We ran PBE+D3(BJ) on ordered W0.75Mo0.25Se2 (Pmm2, #25) (uniaxial [010] strain of +1.5%) and found that its a is 3.278 Å, its b lattice parameter is 12.96 Å, its length of lattice vector c is 5.678 Å, its volumetric mass density is 8.803 g/cc, its average distance from each atom to its closest neighbor is 2.535 Å and its smallest first-neighbour distance of tungsten is 2.531 Å.
When Cd1 Ge1 N1 P1 (P3m1, #156) (under an applied pressure of 2 GPa) is calculated with PET-OMAD-S (machine-learned potential), the atomic volume is 17.5 Å³/atom.
We ran PBEsol on Nb1 S4 W1 (Cm, #8) and found that its D(E) averaged from about 0.2 eV below to about 0.2 eV above E_F is 0.451 states/eV per atom.
When Ge5 Si7 (Cm, #8) (+1% isotropic strain within the (001) plane) is calculated with HSE06@PBE, the computed energy gap is 0.89 eV.
When Ba2 Nb1 O6 Y1 (P4/mmm, #123) is calculated with TPSS, the computed energy gap is 2.23 eV. Experiment gives Ba2 Nb1 O6 Y1 (Fm-3m) a band gap of 3.8 eV (powder, diffuse reflectance).
When Al1 Fe2 Mn1 (I4/mmm, #139) is calculated with PET-OMat-S (machine-learned potential), the atomic volume is 11.5 Å³/atom.
When WMo3S7Se (P3m1) (+2% biaxial strain in the (0001) plane) is calculated with r²SCAN+rVV10, the atomic volume is 19.0 Å³/atom.
We ran PBEsol on InGaS2 (Pmn21) and found that its static ε_r is 16.8.
We ran PET-OMAD-S (machine-learned potential) on TaNbC2 (R-3m) (+3.6% biaxial strain in the (0001) plane, other dimensions held) and found that its energy relative to the unstrained structure is 53.60 meV per atom and its mean biaxial stress (tension positive) is 20.43 GPa.
We ran PBEsol on O4 P1 Sc1 (I-4, #82) (+0.8% isotropic strain within the (001) plane) (remark: doubtful) and found that its hole effective mass (harmonic mean over directions) is 2.003 m_0.
We ran PBEsol on ordered W0.375Mo0.625N (Cm, #8) (-1% isotropic strain within the (001) plane) and found that its atomic volume is 9.8 Å³/atom.
When ordered Sc0.75Ga0.25N (P63mc, #186) is calculated with PET-OMAD-S (machine-learned potential), the formation energy per atom is -1.53 eV atom⁻¹.